{"compound": "orthorhombic PbSrHf2O6", "space_group": "Amm2", "method": "r2SCAN", "remark": "doubtful", "me* [m_0]": 0.87}
{"compound": "hexagonal HfSiC2", "space_group": "P63mc", "system": "on the lattice of TiSiC2", "method": "PET-OMat-S (machine-learned potential)", "remark": "without LO-TO splitting", "highest-frequency Γ mode without LO–TO splitting [cm^-1]": 909}
{"compound": "tetragonal TaIrAl2", "space_group": "I-4m2", "method": "MACE-MPA-0 (machine-learned potential)", "bulk modulus K [GPa]": 210}
{"compound": "BiSbS3", "space_group": "C2", "method": "PBEsol", "theoretical smallest valence-to-conduction band gap at the same k-point [eV]": 1.124}
{"compound": "orthorhombic SrTiO3", "space_group": "Imma", "system": "-2.4% biaxial strain in the (001) plane", "expt.": "unstrained SrTiO3 (perovskite, Pm-3m): smallest direct gap 3.75 eV (ellipsometry)", "method": "LDA", "theoretical smallest valence-to-conduction band gap at the same k-point [eV]": 1.983}
{"compound": "tetragonal ordered Hf0.5Zr0.5O2", "space_group": "P-4m2", "system": "+2.4% uniaxial strain along [001], other dimensions held", "expt.": "Hf0.5Zr0.5O2 (ferroelectric orthorhombic, Pca21): static permittivity 40 (film, 10 nm, C-V measurement)", "method": "PBEsol", "remark": "doubtful", "static k value": 83.6}
{"compound": "monoclinic Ti2VCN2", "space_group": "C2/m", "system": "-0.5% biaxial strain in the (100) plane", "method": "CHGNet 0.3.0 (machine-learned potential)", "strain-induced change in total energy [meV/atom]": 0.406, "average in-plane stress (tensile positive) [GPa]": -1.331}
{"compound": "Sr2CrAsO6", "space_group": "Fm-3m", "method": "PBE+U", "enthalpy of formation [eV/atom]": -2.57}
{"compound": "D03 Ni3Sb", "method": "PBE", "lowest zone-center optical phonon frequency (negative if imaginary) [cm^-1]": 156.5}
{"compound": "TiIrO4", "space_group": "Cmmm", "system": "+2% uniaxial strain along [001], other dimensions held", "method": "MACE-MPA-0 (machine-learned potential)", "remark": "without LO-TO splitting", "highest-frequency Γ mode without LO–TO splitting [cm^-1]": 653}
{"compound": "tetragonal HfZr2TaO8", "space_group": "P-4m2", "method": "SevenNet-0 (machine-learned potential)", "remark": "without LO-TO splitting", "highest-frequency Γ mode without LO–TO splitting [cm^-1]": 580}
{"compound": "VTe2", "system": "2D form", "method": "SevenNet-l3i5 (machine-learned potential)", "enthalpy of formation [eV/atom]": -0.33}